First-principles data

* cubic Nb6AlPb [Pm-3]: HSE06 volume per atom 18.0 Å³ per atom
* rhombohedral cadmium carbodiimide [R-3m], -2.4% (0001) biaxial strain: PET-OMat-S (machine-learned potential) volume per atom 13.3 Å³ per atom; vs experiment: unstrained CdCN2 (R-3m): volume 13.10 Å³/atom (diffraction)
* rhombohedral Zn3InAlSe6 [R3], -1.5% (0001) biaxial strain: HSE06 volume per atom 24.5 Å³ per atom
* monoclinic Na2AuCoO4 [Pm], pressurized to 6 GPa: PBEsol volume per atom 12.2 Å³ per atom
* CdSc2O4 [Fd-3m], at 4 GPa: PBEsol volume per atom 12.6 Å³ per atom
* orthorhombic Fe2Co4Si3Ge [Pmm2]: PET-OMat-S (machine-learned potential) volume per atom 12.1 Å³ per atom
* NbRe [Cmmm]: MS2 volume per atom 16.0 Å³ per atom
* V2TiReS8 [Pm]: rVV10 volume per atom 18.2 Å³ per atom
* cubic Cs2TlAlCl6 [Fm-3m], +1.5% (111) biaxial strain: PET-OMat-S+D3(BJ) (machine-learned potential) volume per atom 31.4 Å³ per atom
* rhombohedral LaPt4NiGa2 [R-3m]: vdW-DF2 volume per atom 19.4 Å³ per atom
* monoclinic SnPTe3 [Pm], Pm-type order, 50% pairs of dissimilar atoms: PBEsol volume per atom 28.9 Å³ per atom
* tetragonal Pb2SnSiSb4 [I-4], pressurized to 4.5 GPa: PBEsol volume per atom 25.6 Å³ per atom
* trigonal ZrSi4C5 [P3m1]: GFN1-xTB (tight binding) volume per atom 12.4 Å³ per atom
* monoclinic Au3AlSbP [P21/m]: PBEsol volume per atom 18.8 Å³ per atom
* monoclinic Ba2Au2Zn [C2/m], -1.6% (001) biaxial strain: r2SCAN volume per atom 30.2 Å³ per atom
* monoclinic PbHg5Se6 [C2/m]: PBEsol volume per atom 23.7 Å³ per atom